DFT results

## Mg$_3$PoSe$_2$ [P6$_3$/mmc]
r²SCAN+rVV10 results
average volume per atom: 22.9 Å³ per atom

## Ba$_2$YInSe$_5$ [Cmc2$_1$]
r²SCAN+rVV10 results
average volume per atom: 29.7 Å³ per atom
observed: volume = 29.37 Å³/atom (153 K, diffraction)

## LiRuGa$_2$ [Fm-3m]
r2SCAN results
average volume per atom: 13.5 Å³ per atom
observed: volume = 14.03 Å³/atom (diffraction)

## Li$_2$SiTeO$_6$ [R3]
r2SCAN results
average volume per atom: 9.8 Å³ per atom

## BaLaMgTaO$_6$ [I-4]
r2SCAN results
average volume per atom: 13.1 Å³ per atom

## CaMgCdP$_2$ [P3m1]
HSE06 results
average volume per atom: 21.9 Å³ per atom

## CsFeGeO$_4$ [Cc]
r2SCAN results
average volume per atom: 18.2 Å³ per atom

## Se2Br [Cm]
r²SCAN+rVV10 results
average volume per atom: 32.5 Å³ per atom

## NbTe$_2$IBr$_5$ [P-1]
r²SCAN+rVV10 results
average volume per atom: 33.4 Å³ per atom

## Sr$_2$VMoO$_6$ [I4/m]
r²SCAN+U results
average volume per atom: 12.2 Å³ per atom

## CaMn$_2$As$_2$ [I4/mmm]
r2SCAN results
average volume per atom: 20.4 Å³ per atom

## ordered MnSe$_{0.5}$S$_{0.5}$ [P-6m2]
r²SCAN+rVV10 results
average volume per atom: 18.1 Å³ per atom